Calculated properties

Formula; Space group; Case; Method; Result; measured
trigonal BAlNSb; P3m1, #156; pressurized to 4 GPa; DFT (PBEsol); "ρ 5.130 g/cm3; mean distance to the closest neighbouring atom 1.978 Å; mean radius of the first coordination shell around the nitrogen site 1.865 Å"; -
monoclinic HfS3; P2_1/m, #11; +1.5% (001) biaxial strain; PBE0; calculated lowest direct bandgap 2.963 eV; HfS3 (monoclinic ZrSe3-type, P21/m): smallest direct gap = 2.3 eV (nanostructure, UV-vis-NIR absorption)